First-principles data

Measurements on SrTi(PO4)2 (phase not stated) find an optical gap of 3.6 eV (UV absorption edge, UV-Vis absorption). When SrTi(PO4)2 (C2/c) is calculated with HSE, the calculated energy gap is 4.5 eV.
We ran HSE on CuScW2O8 (P2/c) and found that its calculated energy gap is 1.9 eV.
We ran HSEsol on Cs8Sm7YGe8Se32 (P1) (remark: 4f levels left out) and found that its calculated energy gap is 2.5 eV.
When In2Ga4O9 (C2/m) is calculated with DD-RSH-CAM with spin-orbit coupling, the calculated energy gap is 5.1 eV.
When Cs3ScF6 (P4/mnc) is calculated with DD-r2SCANH with spin-orbit coupling, the calculated energy gap is 11.5 eV.
In experiments on Ba3Lu4O9 (R3), the band gap is 5.64 eV (powder, diffuse reflectance). When Ba3Lu4O9 (R3) is calculated with an optimally tuned hybrid with spin-orbit coupling, the calculated energy gap is 5.8 eV.
We ran r²SCAN on lead-tin yellow type I (Pb2SnO4) (P42/mbc) and found that its calculated energy gap is 2.7 eV.
When Ag2ZnSnTe4 (I-4) is calculated with HSE, the calculated energy gap is 0.9 eV.
When Zn3Al2Te6 (R3) is calculated with r2SCAN+rVV10, the calculated energy gap is 2.1 eV.
When Fe3CrV4O16 (C2) is calculated with r2SCAN+U, the calculated energy gap is 2.1 eV.
We ran G0W0 with spin-orbit coupling on LaAl3O6 (C2/c) and found that its calculated energy gap is 6.9 eV.
We ran HSE on Zr3TeCl7 (P3m1) and found that its calculated energy gap is 1.1 eV.
We ran HSE on Ba2ThS4 (I-42d) and found that its calculated energy gap is 2.8 eV.
In the lab, ThIr2Si2 (P4/nmm) shows a band gap of 0 eV (a metal, no gap). When ThIr2Si2 (I4/mmm) is calculated with r²SCAN, the calculated energy gap is 0.0 eV.
We ran r²SCAN on Sr8Rh5 (Pm-3m) and found that its calculated energy gap is 0.0 eV.
When Li2HgSiTe4 (I-42m) is calculated with HSE06+D3, the calculated energy gap is 1.7 eV.
We ran HSE on PZT 50/50 (Pb2ZrTiO6) (P4mm) and found that its calculated energy gap is 3.5 eV.
We ran DD-r2SCANH with spin-orbit coupling on cadmium hafnate (CdHfO3) (R-3) and found that its calculated energy gap is 5.5 eV.
When MgScGaO4 (R3m) is calculated with HSE, the calculated energy gap is 5.0 eV.
We ran HSE on In7Ga8Al16WO48 (C2) and found that its calculated energy gap is 1.1 eV.
When CaCd2Sb2 (P-3m1) is calculated with HSE, the calculated energy gap is 0.8 eV.
When GdYFe2O6 (Pmc21) is calculated with HSE, the calculated energy gap is 3.6 eV.
We ran DD-r2SCANH on MgP2 (Pna21) and found that its calculated energy gap is 2.3 eV.
When TiRh4Be3 (P4/mmm) is calculated with r²SCAN, the calculated energy gap is 0.0 eV.